Simulation summary

A (010)-oriented surface of ordered AlP₀.₆As₀.₄ in Cm (3.9 Å thick film) was studied in HISS, where its calculated smallest valence-to-conduction band gap at the same k-point equals 3.313 eV. The (10-10) surface of MgZn2O3 in P-3m1 (7.8 Å film) was studied in HSE06, where its calculated smallest valence-to-conduction band gap at the same k-point equals 2.457 eV. When MgZn2O3 (alloy, P63mc) is measured, the band gap is 3.99 eV (film, optical transmission). A (010)-oriented surface of Y₂LuScO₆ in P2₁/c (10.9 Å thick film) was studied in HSE03, where its calculated smallest valence-to-conduction band gap at the same k-point equals 4.597 eV. The (100) surface of K2SnBr4 in C2/m (18.6 Å film) was studied in r2SCAN, where its calculated smallest valence-to-conduction band gap at the same k-point equals 2.914 eV. Within HISS, a (001)-oriented surface of SrAg₂Te₂ in C2/c (13.5 Å thick film) is found to have a calculated smallest valence-to-conduction band gap at the same k-point of 1.972 eV. Within N12-SX, a (110)-cut slab of LiCl (t ≈ 12 Å, outermost Li atoms replaced with Na) is found to have a calculated smallest valence-to-conduction band gap at the same k-point of 4.388 eV. A (110)-oriented surface of SnSSe in F4̄3m (9.4 Å thick film) was studied in HISS, where its calculated smallest valence-to-conduction band gap at the same k-point equals 1.646 eV. Within HSE06, Pb₂O₃ in P2₁/c is found to have a calculated smallest valence-to-conduction band gap at the same k-point of 2.276 eV. A (001)-oriented surface of ordered Sn₀.₂₅Ge₀.₇₅ in Cmcm (4.2 Å film with H-terminated surfaces) was studied in HISS, where its calculated smallest valence-to-conduction band gap at the same k-point equals 2.860 eV. Within HISS, the (11-20) surface of Cd3Hg2S2Te3 in R3m (4.4 Å film) is found to have a calculated smallest valence-to-conduction band gap at the same k-point of 2.700 eV. Within r2SCAN, a (110)-oriented surface of NaTaN₂ in I4̄2d (7.5 Å thick film) is found to have a calculated smallest valence-to-conduction band gap at the same k-point of 1.468 eV. Cs₂AgRhF₆ in Fm3̄m was studied in HSE06, where its calculated smallest valence-to-conduction band gap at the same k-point equals 3.738 eV. A (112̄0)-cut slab of NaAcTe₂ (~9 Å thick ({110} of the parent cubic lattice)) was studied in HSEsol, where its calculated smallest valence-to-conduction band gap at the same k-point equals 2.355 eV. A sheet of SbSeCl in P63mc (1 layer) was studied in r²SCAN+D3(BJ), where its calculated smallest valence-to-conduction band gap at the same k-point equals 1.998 eV. Within HSE06, Ba2ZnBi2 in Cmc21 is found to have a calculated smallest valence-to-conduction band gap at the same k-point of 0.343 eV. Within TM, a (112̄0)-oriented surface of Cs₂PtF₆ in P3̄m1 (9.3 Å thick film) is found to have a calculated smallest valence-to-conduction band gap at the same k-point of 2.474 eV.